Calculated properties

crystal  symmetry  case  theory  remark  result  experiment
hexagonal SnSe  #194  -  r²SCAN+rVV10  -  magnetic moment per atom 0.00 Bohr magnetons per atom  -
monoclinic BeScAlTiO₆  #14  -  r²SCAN  -  density ρ 3.86 g/cm^3; energy relative to competing phases 17 meV per atom; energy of cohesion 6.69 eV atom⁻¹  -
monoclinic Ti₃SnO₈  #12  -  B3LYP  -  optical dielectric constant 3.99; lowest Γ-point optical vibrational wavenumber 91 cm-1; maximum zone-center phonon frequency with LO-TO splitting 1001 cm-1  -
Be2GeO4  I-42d  -  HSE06  -  formation energy from the elements -2.31 eV atom⁻¹  -
monoclinic FeCoSi₂  #11  -  r²SCAN+DMFT at 600 K with a fixed double counting  -  DMFT-calculated visible light transmission (VLT) through a 10 nm metal layer 27 %; PM-phase bandgap Eg in the DMFT calculation of optical spectra 0.0 eV; DMFT optical spectral weight below 0.5 eV relative to band theory 90 %; DMFT absorption coefficient at 5000 nm 15.1 per μm; 5000 nm optical reflectivity within DMFT 71 %; solar-weighted absorptance of a smooth, flat surface from dynamical mean-field theory 53 %  -
tetragonal TlAg₄In₃S₈(0 0 1) surface  #115  -  r²SCAN+rVV10  -  ionization potential 5.63 eV  -
tetragonal Gd₄W₄SiO₂₀  #88  -  r²SCAN, with HSE06's ε∞  -  total (electronic + ionic) dielectric constant 14.7  -
Ni2HgCd  Fdd2  (101) surface  r²SCAN  perhaps lowered by a distortion  surface energy σ 1.06 J/m²  -
β-ZrI₂  -  temperature: 900, bands: hse06, carriers: holes, doping: 19  strained cells' stresses (r²SCAN)  -  longitudinal (P-wave) modulus fed into AMSET 32 GPa  -
BeGeN2  Pna21  -  HSE06  -  average volume per atom 9.1 Å^3/atom  -
hexagonal MoBO₃  #176  -  HSE06  -  formation energy from the elements -2.01 eV atom⁻¹  -
orthorhombic ZnBe₂Te₃  #44  -  r²SCAN+rVV10  -  modulus of rigidity 36 GPa; elastic modulus 89 GPa  -
trigonal LiHf₃S₆  #164  -  G0W0 from r²SCAN  -  G0W0 quasiparticle lifetime of electrons 2 eV above the Fermi level 1.6 fs; G0W0 electron inelastic mean free path at 2 eV 0.9 nm; G0W0 electron inelastic mean free path at 5 eV 0.7 nm; quasihole lifetime at 2 eV from one-shot GW 10.1 fs; hot-hole inelastic mean free path λh at 2 eV from one-shot GW 3.0 nm  -
triclinic Fe₃Al₂Si₃  #2  -  r²SCAN  -  bulk modulus K 187 GPa  bulk modulus = 152 GPa (polycrystal, 98% dense, ultrasonic sound velocities)
orthorhombic Sc₃Pd₇Au₂  #65  -  r²SCAN+rVV10  -  average volume per atom 15.8 Å^3/atom  -
monoclinic LaBiHf₂O₇  #9  -  r²SCAN  -  modulus of rigidity 76 GPa; elastic modulus 187 GPa  -
hexagonal ZrN  #194  -  r²SCAN+rVV10  -  principal plasma energy ratio ħω_p,mid/ħω_p,max 0.47; planar-surface αs 52 %; luminous transmittance in daylight (10 nm film) 57 %; −ε1/ε2 at 633 nm 0.00; 633 nm reflectivity 46 %; reflectivity difference ΔR between polarisations at λ = 633 nm 47 points  -
monoclinic ZnAl₂Zr₇N₁₁  #6  -  r²SCAN  -  average volume per atom 12.3 Å^3/atom  -
cubic MgCo₂S₄(3 1 1) surface  #227  no spin  r²SCAN  -  surface energy σ 0.95 J/m²  -
tetragonal AgCuO₂  #88  temperature: 600, bands: hse06, carriers: holes, doping: 19  perturbation theory (r²SCAN+U)  -  high-frequency dielectric constant used as input to AMSET 24.3  -
monoclinic CsTa₂RuTe₃  #11  -  r²SCAN  -  current spin polarisation (positive for majority spin) 0.00 %; minimum plasma energy ħω_p over all directions 0.13 eV; largest r2SCAN plasma frequency ωp over all directions 2.48 eV; bulk resistivity times mean free path, ρ0λ 85.5 10⁻¹⁶ Ω m²; ρλ along the best axis 28.9 10⁻¹⁶ Ω m²; root-mean-square Fermi speed ⟨v_F²⟩^(1/2) 3.33 10⁵ m/s  -
hexagonal Zr₂WTc₃  #194  -  a learned potential, on a structure that the potential relaxed and DFT didn't  -  equilibrium volume V0 from ML force field relaxation only (no DFT relaxation) 17.25 Å^3/atom; E_f (MLIP energy and geometry, not DFT-relaxed) -0.253 eV atom⁻¹; energy relative to competing phases from a machine-learning potential, on a geometry optimized with the potential but not with DFT 59 meV per atom  -
half-Heusler MgAgAs(1 1 1) surface  -  -  r²SCAN  -  surface energy σ 0.58 J/m²  -
hexagonal Zr₂Mo₂GeC₃  #194  -  isotropic Eliashberg theory in r²SCAN  -  r2SCAN superconducting transition temperature from isotropic Eliashberg theory 26.2 K  -